Computed values

Calculations on a tin dopant on a silicon site (Sn_Si) (9-fold site) in ScRh3Si7 in R-3c (1 of 28 replaced) with r²SCAN yield an a-axis length of 7.577 Å, a c-axis lattice parameter of 19.67 Å, an avg. dopant–NN distance (9 neighbors) of 2.708 Å and an atomic volume change ΔΩ/Ω_0 of 1.533 %.

Calculations on a selenium dopant on an oxygen site (Se_O) in rutile TiO2 (1 of 32 replaced) with r²SCAN yield an a-axis length of 4.667 Å, a c-axis lattice parameter of 2.979 Å, an avg. dopant–NN distance (3 neighbors) of 2.421 Å and an atomic volume change ΔΩ/Ω_0 of 3.861 %.

Calculations on Ga substituting for Co in TiCo in Pm-3m (1 in 16) with GGA-PBEsol yield an a-axis length of 2.953 Å, an avg. dopant–NN distance (8 neighbors) of 2.624 Å and an atomic volume change ΔΩ/Ω_0 of 1.310 %.

With r²SCAN+rVV10, we obtain for a chlorine dopant on a selenium site (Cl_Se) in α-SnSe in Pnma (25% Cl substitution) an a-axis length of 11.74 Å, a lattice constant b of 3.944 Å, a c-axis lattice parameter of 4.651 Å, an avg. dopant–NN distance (3 neighbors) of 3.046 Å and an atomic volume change ΔΩ/Ω_0 of -1.450 %.

Calculations on a copper dopant on a silver site (Cu_Ag) in Au3Ag in Cmmm (1 of 8 replaced) with r²SCAN yield an a-axis length of 5.795 Å, a lattice constant b of 8.224 Å, a c-axis lattice parameter of 2.908 Å, an avg. dopant–NN distance (12 neighbors) of 2.862 Å and an atomic volume change ΔΩ/Ω_0 of -0.844 %.

Calculations on Bi2S2Te in R-3m with HSE06+D3 yield an a-axis length of 4.138 Å, a c-axis lattice parameter of 29.41 Å, a ρ of 6.965 g/cm^3, a mean nearest-neighbor separation of 2.829 Å and a mean layer spacing of 9.803 Å.

With r²SCAN, we obtain for Sc2Te in I4/mmm an a-axis length of 4.108 Å, a c-axis lattice parameter of 16.11 Å, a ρ of 5.316 g/cm^3, a mean nearest-neighbor separation of 2.924 Å and an average distance from Te to its 9 nearest neighbors of 2.996 Å.

Calculations on a bismuth dopant on a rhenium site (Bi_Re) in Nb2WReSe8 in Pmm2 (1 of 4 replaced) with r²SCAN+D3(BJ) yield an a-axis length of 3.436 Å, a lattice constant b of 12.80 Å, a c-axis lattice parameter of 5.926 Å, an avg. dopant–NN distance (6 neighbors) of 2.838 Å and an atomic volume change ΔΩ/Ω_0 of 2.940 %.

Calculations on O substituting for F (site 1 of 3) in MgAu2F8 in C2/m (1 in 24) with HSE06+D3 yield an a-axis length of 8.937 Å, a lattice constant b of 6.474 Å, a c-axis lattice parameter of 5.459 Å, an avg. dopant–NN distance (2 neighbors) of 1.990 Å and an atomic volume change ΔΩ/Ω_0 of 0.238 %.

Calculations on HfPdGa in P-62c with r²SCAN yield an a-axis length of 7.160 Å and a c-axis lattice parameter of 6.908 Å. Experiment gives it a = 7.157, c = 6.894 Å (293 K, diffraction).

With r²SCAN, we obtain for Ga2Al5As7 in Cm an a-axis length of 13.31 Å, a lattice constant b of 4.015 Å and a c-axis lattice parameter of 12.03 Å.

With r²SCAN, we obtain for a phosphorus dopant on a tellurium site (P_Te) (site 1 of 2) in ordered CdSe0.6Te0.4 in Cm (1 of 6 replaced) an a-axis length of 7.617 Å, a lattice constant b of 4.416 Å, a c-axis lattice parameter of 18.36 Å, an avg. dopant–NN distance (4 neighbors) of 2.502 Å and an atomic volume change ΔΩ/Ω_0 of -2.334 %.

With r²SCAN, we obtain for CaRuCoSi2 in I-4m2 an a-axis length of 4.026 Å, a c-axis lattice parameter of 9.817 Å, a ρ of 5.349 g/cm^3, a mean nearest-neighbor separation of 2.477 Å and a minimum interatomic distance of 2.313 Å.

With r²SCAN, we obtain for a sodium dopant on a calcium site (Na_Ca) (site 2 of 2) in Ca2ScAgTe4 in P2/m (1 of 8 replaced) an a-axis length of 7.577 Å, a lattice constant b of 4.303 Å, a c-axis lattice parameter of 7.677 Å, an avg. dopant–NN distance (6 neighbors) of 3.180 Å and an atomic volume change ΔΩ/Ω_0 of -0.527 %.

Calculations on W2TiMoSi4 in Pmm2 with r²SCAN yield an a-axis length of 3.152 Å, a lattice constant b of 7.365 Å and a c-axis lattice parameter of 10.19 Å.

Calculations on MgPdAuZn in F-43m with r²SCAN yield an a-axis length of 6.284 Å, a ρ of 10.52 g/cm^3, a mean nearest-neighbor separation of 2.721 Å and a minimum interatomic distance of 2.721 Å.

Calculations on YCu2O4 in C2/c with r²SCAN yield an a-axis length of 7.964 Å, a lattice constant b of 9.555 Å and a c-axis lattice parameter of 5.632 Å.

Calculations on LaTaN2O in Pmc21 with GGA-PBEsol yield an a-axis length of 4.070 Å, a lattice constant b of 5.642 Å and a c-axis lattice parameter of 5.698 Å.

With r²SCAN, we obtain for a rhenium dopant on a gallium site (Re_Ga) in alpha-CuGaO2 (7.69% Re substitution) an a-axis length of 2.989 Å, a c-axis lattice parameter of 17.18 Å, an avg. dopant–NN distance (6 neighbors) of 2.050 Å and an atomic volume change ΔΩ/Ω_0 of 1.729 %.

With r²SCAN, we obtain for a zirconium dopant on a lanthanum site (Zr_La) in LaNi4Si in Cmmm (1 of 6 replaced) an a-axis length of 5.141 Å, a lattice constant b of 8.166 Å, a c-axis lattice parameter of 3.957 Å, an avg. dopant–NN distance (18 neighbors) of 2.993 Å and an atomic volume change ΔΩ/Ω_0 of -2.038 %.

Calculations on BaUTe4 in C2/m with GGA-PBEsol yield an a-axis length of 15.91 Å, a lattice constant b of 6.246 Å, a c-axis lattice parameter of 10.20 Å, a ρ of 7.525 g/cm^3, a mean nearest-neighbor separation of 3.097 Å and an angle between the a and c axes of the conventional cell of 129.6 deg. Measurements on BaUTe4 (C2/m) find b = 6.304 Å (100 K, X-ray diffraction, on the paper's own axes).

Calculations on Fe3Al2 in Fdd2 with GGA-PBEsol yield an a-axis length of 8.559 Å, a lattice constant b of 12.26 Å, a c-axis lattice parameter of 4.605 Å, a ρ of 6.090 g/cm^3, a mean nearest-neighbor separation of 2.438 Å and a minimum interatomic distance of 2.423 Å.

With r²SCAN+rVV10, we obtain for PdTa2Te6 in C2/m an a-axis length of 13.69 Å, a lattice constant b of 3.603 Å, a c-axis lattice parameter of 11.28 Å, a ρ of 8.262 g/cm^3, a mean nearest-neighbor separation of 2.716 Å and an angle between the a and c axes of the conventional cell of 116.9 deg.

Calculations on ordered InSe0.5S0.5 in P63mc with r²SCAN+D3(BJ) yield an a-axis length of 3.948 Å and a c-axis lattice parameter of 33.17 Å.

With r²SCAN, we obtain for a nickel dopant on an iridium site (Ni_Ir) (next to 2 In and 10 Ir) in Ir8In in I4/mmm (1 of 24 replaced) an a-axis length of 8.255 Å, a c-axis lattice parameter of 3.885 Å, an avg. dopant–NN distance (12 neighbors) of 2.747 Å and an atomic volume change ΔΩ/Ω_0 of -0.690 %.

With r²SCAN, we obtain for Ti4Ru5Ga in P4/mmm an a-axis length of 3.065 Å and a c-axis lattice parameter of 15.15 Å.

Calculations on a mercury dopant on an indium site (Hg_In) in Nb3In in P4/mmm (1 of 8 replaced) with r²SCAN yield an a-axis length of 3.431 Å, a c-axis lattice parameter of 6.393 Å, an avg. dopant–NN distance (14 neighbors) of 3.134 Å and an atomic volume change ΔΩ/Ω_0 of -0.209 %.

Calculations on a silver dopant on a platinum site (Ag_Pt) (next to 4 Mg and 8 Pt) in MgPt3 in Cmmm (4.17% Ag substitution) with r²SCAN yield an a-axis length of 5.635 Å, a lattice constant b of 7.603 Å, a c-axis lattice parameter of 2.863 Å, an avg. dopant–NN distance (12 neighbors) of 2.807 Å and an atomic volume change ΔΩ/Ω_0 of 0.522 %.

Calculations on a chlorine dopant on a sulfur site (Cl_S) (next to 3 Sn) in HfSnS2Se2 in C2/m (1 of 8 replaced) with r²SCAN+D3(BJ) yield an a-axis length of 25.22 Å, a lattice constant b of 3.740 Å, a c-axis lattice parameter of 6.446 Å, an avg. dopant–NN distance (3 neighbors) of 2.765 Å and an atomic volume change ΔΩ/Ω_0 of 0.812 %.

Calculations on an oxygen dopant on a fluorine site (O_F) (site 6 of 6) in a sheet of CuV2F12 (8.33% O substitution) with HSE yield an a-axis length of 4.920 Å, a lattice constant b of 5.324 Å, a z_max − z_min of the atomic positions of 6.966 Å, a mean nearest-neighbor distance d_NN of the dopant site of 1.671 Å and a per-atom area change ΔA/A_0 of -8.171 %.

Calculations on Ta substituting for Pt in PtCu3 in Pm-3m (1 in 8) with r²SCAN yield an a-axis length of 3.695 Å, an avg. dopant–NN distance (12 neighbors) of 2.620 Å and an atomic volume change ΔΩ/Ω_0 of 0.664 %.

With GGA-PBEsol, we obtain for Cu substituting for Ag (site 1 of 3) in Ba2Ag4Ga3Al in C222 (1 in 12) an a-axis length of 6.352 Å, a lattice constant b of 6.513 Å, a c-axis lattice parameter of 10.79 Å, an avg. dopant–NN distance (4 neighbors) of 2.481 Å and an atomic volume change ΔΩ/Ω_0 of -1.069 %.